Simulation summary

Within PBE, CoP6Te2 [P-62m] (remark: doubtful) is found to have an electronic density of states at the Fermi level N(E$_{F}$) of 0.771 states/eV per atom.
CdHfSi$_{2}$O$_{7}$ [C2] was studied in PBE0, where its calculated direct band gap equals 6.231 eV.
defect chalcopyrite HgGa$_{2}$Se$_{4}$ [I$\bar{4}$] (-1.5% strain applied along the [001] axis) was studied in CHGNet 0.3.0+D3(BJ) (machine-learned potential), where its V/N equals 25.4 Å3/atom.
Within PBEsol, a 2D slab of BiSb$_{3}$Se$_{3}$Te$_{3}$ is found to have an electron effective mass of 0.10 m_0.
PbBi$_{2}$SnO$_{6}$ [R32] (under an applied pressure of 6 GPa) was studied in r²SCAN, where its V/N equals 15.7 Å3/atom.
Within revPBE+D3(BJ), As2Se3 [C2/m] is found to have a frequency of the lowest Γ-point optical mode (negative values denote imaginary frequencies) of 61.96 cm-1.
CoNi2Cu [C2/m] (-1% biaxial strain in the (001) plane) was studied in PBEsol, where its longest Ni bond length in the first coordination shell equals 2.519 Å and its ε$_{zz}$ (z normal to the (001) plane) equals 1.002 %.
Within PBEsol, In$_{2}$GeHfO$_{7}$ [Cm] (biaxially strained by +3% in the (001) plane) (remark: doubtful) is found to have a m$_{h}$* (harmonic average over directions) of 2.148 m_0.
Within r²SCAN, alpha-AlAsO$_{4}$ (at the lattice parameters of AlPO$_{4}$) (remark: doubtful) is found to have a m$_{h}$* (harmonic average over directions) of 4.181 m_0.
Within HSEsol, Al3GaBi4 [P-43m] (+1% biaxial strain in the (001) plane) is found to have a calculated E$_{g}$ of 0.23 eV.
Bi2O3 [Fdd2] was studied in PBEsol, where its V/N equals 16.4 Å3/atom. When Bi2O3 (P-421c) is measured, the volume is 16.88 Å³/atom (diffraction).
TiTaSe4 [P-6m2] was studied in LDA (remark: doubtful: it includes the strain energy of another functional's geometry), where its E$_{form}$ equals -0.92 eV atom⁻¹.